Computed values

orthorhombic ScCrB₄ (space group Cmmm, No. 65) by r2SCAN -> magnetization M 0.0 μ_B/atom
La2Au (space group Cmcm) by r2SCAN -> average volume per atom 32 Å³/atom
orthorhombic Cs₂NbO₃F (space group Amm2, No. 38) by r2SCAN+rVV10 -> magnetization M 0.0 μ_B/atom
hexagonal TcH₂ (space group P6₃mc, No. 186) by r2SCAN -> formation enthalpy 0.2 eV atom⁻¹
monoclinic LiGeSiAs₃ (space group Cc, No. 9) by r2SCAN+rVV10 -> formation enthalpy -0.2 eV atom⁻¹
NaBCl4 (space group I-4) by r2SCAN -> frequency of the highest optical mode at q = 0 neglecting LO–TO splitting 656 cm⁻¹
monoclinic CaZrNI₃ (space group P2₁/c, No. 14) by r2SCAN+rVV10 -> average volume per atom 32 Å³/atom
ScZrAlB2 (space group P3m1) by r2SCAN -> magnetization M 0.0 μ_B/atom
InGeTe3 (space group P-31m) by r2SCAN+rVV10 -> magnetization M 0.0 μ_B/atom
AgGaAl6 (space group P-6m2) by r2SCAN -> average volume per atom 16 Å³/atom
rhombohedral Bi₂TeF₄ (space group R3m, No. 160) by rev-vdW-DF2 -> density ρ 7.91 g/cc, E_hull (compound itself excluded from the hull) 102 meV atom⁻¹
hexagonal Cu₃In₂Al (space group P6/mmm, No. 191) by PBEsol -> average volume per atom 17 Å³/atom
monoclinic LiMnBr₄ (space group P2₁/c, No. 14) by r2SCAN+U -> average volume per atom 26 Å³/atom
rhombohedral CuCoMn₂O₆ (space group R3, No. 146) by r2SCAN+U -> max. atomic moment 2.74 μ_B, magnetic polarization J 0.24 T, Fermi-level spin polarization magnitude 100 %, ferromagnetic stabilization energy relative to the lowest competing magnetic order -30 meV per magnetic atom
rhombohedral K₂Ge₂O₃ (space group R-3m, No. 166) by HSE06 -> formation enthalpy -1.5 eV atom⁻¹
monoclinic Ge₂S₃ (space group Cc, No. 9) by r2SCAN+rVV10 -> density ρ 3.14 g/cc, cohesive energy per atom 3.78 eV atom⁻¹
antifluorite Mg₂Si by r2SCAN -> average volume per atom 21 Å³/atom; vs experiment: volume 21.22 Å³/atom (diffraction)
Ti2NbAlB4 (space group Pmm2) by PBE -> average volume per atom 11 Å³/atom
tetragonal LiNi₂Al₄ (space group P4/mmm, No. 123) by r2SCAN -> phonon-limited resistivity at 300 K along the most conductive direction (r2SCAN) 5.78 uOhm cm, resistivity anisotropy ρ_max/ρ_min (r2SCAN) 1.12, Ziman resistivity ρe-ph at T = 77 K 0.59 uOhm cm, phonon-limited temperature coefficient of resistivity α (r2SCAN, 300 K) 0.40 % per K, τ_Drude (300 K, r2SCAN) 15.4 fs, Drude plasma frequency calculated with r2SCAN 7.29 eV
rhombohedral Cu₃NbSe₃S (space group R3m, No. 160), temperature: 300 by PET-OMAD -> phonon thermal conductivity in the direction of highest conductivity at 300 K from Boltzmann transport calculations with an ML potential 5.63 W/mK, min. principal κL (300 K, BTE, MLIP) 5.19 W/mK, max/min LTC anisotropy at 300 K (MLIP-BTE) 1.08, direction-averaged LTC in the isotopically pure limit at 300 K (MLP-based phonon BTE) 5.44 W/mK, mean relative phonon linewidth at 300 K (BTE, machine-learning potential) 1.9 %, phonon mean free path at which the normalized cumulative κL reaches 0.5 (BTE with an MLFF, T = 300 K) 66.4 nm
NaHfS2 (space group R-3m) by r2SCAN+rVV10 -> density ρ 5.78 g/cc, E_hull (compound itself excluded from the hull) 37 meV atom⁻¹, cohesive energy per atom 5.19 eV atom⁻¹, density of states at the Fermi level 0.31 per eV per atom
trigonal Cu₃Sn₄Se₂I₇ (space group P3m1, No. 156) by HSE06+D3 -> formation enthalpy -0.4 eV atom⁻¹
triclinic ReSeS (space group P-1, No. 2) by r2SCAN+rVV10 -> electron DOS mass 1.62 mₑ, smallest principal value of the conduction-band effective mass tensor 0.50 mₑ, effective electron mass mn* in the direction of largest mass 6.11 mₑ, interband spacing to the next-higher band at the electron band edge 0.76 eV, hole DOS mass 2.24 mₑ, hole effective mass in the lightest direction 0.80 mₑ
tetragonal RbOs₂P₂ (space group I4/mmm, No. 139) by r2SCAN -> average volume per atom 21 Å³/atom
hexagonal CaC₆ (space group P6/mmm, No. 191) by linear response in PBEsol -> electron-phonon coupling constant 1.01; vs experiment: CaC6 (R-3m): electron–phonon coupling constant 0.7 (specific heat)
cubic NiGaSi (space group F-43m, No. 216) by r2SCAN -> 300 K resistivity of 8-nm-wide square nanowires calculated with the r²SCAN functional 15.4 uOhm cm
trigonal NaIn₂S₃ (space group P-3m1, No. 164) by r2SCAN+rVV10 -> density ρ 4.60 g/cc, E_hull (compound itself excluded from the hull) 52 meV atom⁻¹, cohesive energy per atom 3.54 eV atom⁻¹, density of states at the Fermi level 0.19 per eV per atom
tetragonal Cs₂CuHCl₆ (space group P4₂/mnm, No. 136) by HSE06 -> calculated smallest valence-to-conduction band separation at the same k-point 1.92 eV
hexagonal ordered W₀.₅Mo₀.₅Te₂ (space group P-6m2, No. 187), start: r²SCAN by GW (G₀W₀@r2SCAN) -> calculated energy gap 1.1 eV
Ba2Pd (space group P-3m1) by PBEsol with the coupling to phonons -> electronic specific heat coefficient γ 3.20 mJ/(mol K²)
tetragonal PbIF (space group P4/nmm, No. 129) by r2SCAN+rVV10 -> magnetization M 0.0 μ_B/atom
orthorhombic Rb₂As₃ (space group Fmmm, No. 69) by r2SCAN -> average volume per atom 36 Å³/atom